DFT results

RPBE gives anatase-type tin dioxide (I4_1/amd, no. 141) a volume of 14.4 Å³/atom. In the lab, SnO2 (P42/mnm) shows a volume of 11.92 Å³/atom (diffraction).
DFT (PBEsol) predicts that LaAlGe (lanthanum aluminum germanide) (I4_1md, no. 109) has an E_f of -0.74 eV per atom.
DFT-LDA predicts that SnPbSTe (Pmm2, no. 25) (-0.5% biaxial strain in the (001) plane) has a strain energy of 0.465 meV atom⁻¹ and an average of the two in-plane principal stresses (tension taken as positive) of -0.486 GPa.
SevenNet-l3i5 (machine-learned potential) predicts that ordered Hf0.25Zr0.25Ti0.5Si (Pm, no. 6) has a volume of 16.3 Å³/atom.
PET-OMat-S (machine-learned potential) gives Te (Pm-3m) a G_VRH of 13.05 GPa, a polycrystalline Young's modulus (Hill) of 35.56 GPa, an elastic stiffness constant C11 of 65.86 GPa, an elastic stiffness constant C12 of 31.82 GPa, an elastic stiffness constant C44 of 10.91 GPa and a Poisson's ratio (Hill) of 0.363. As measured, Te (hexagonal, P3121) has a Poisson's ratio of 0.33. As measured, Te (trigonal, P3121) has a shear modulus of 16 GPa and a Young's modulus of 43 GPa.
DFT (PBEsol) predicts that Ga2Si2O7 (C2/c, no. 15) has a highest zone-center phonon frequency of the computed cell of 1099 1/cm.
HSE06 hybrid DFT gives ScAlIn2N4 (P2/m) (+2% biaxial strain in the (001) plane) (remark: doubtful: it includes the strain energy of another functional's geometry) a strain energy of 25.68 meV atom⁻¹.
MACE-MPA-0 (machine-learned potential) gives InLaOTe (R3m, no. 160) a bulk elastic modulus of 54 GPa.
r2SCAN+D4 predicts that Al5P3As2 (R3m) has a conduction-band effective mass of 0.32 m₀.
SevenNet-l3i5 (machine-learned potential) gives HgSO4 (F-43m) (remark: doubtful: the cell is unstable against strain in DFT) an elastic stiffness constant C11 of 30.57 GPa, an elastic stiffness constant C12 of 31.50 GPa and an elastic stiffness constant C44 of -6.83 GPa.
HSE06 hybrid DFT predicts that Cu2InAlO4 (C2/m) has a theoretical minimum direct energy gap of 2.702 eV.
DFT (PBEsol) predicts that ordered In1.5Al1.5N2Sb (P3m1, no. 156) has a density of electronic states g(E) within roughly 0.4 eV on either side of the Fermi level of 0.208 states/eV per atom.